DFT-PBEsol gives ε-Cu₃Sn in No. 59 (under biaxial strain of +1.6% in the (001) plane) a mean atomic volume of 14 A^3/atom. Measurements on unstrained Cu3Sn (Pmmn) find a volume of 14.05 Å³/atom (diffraction).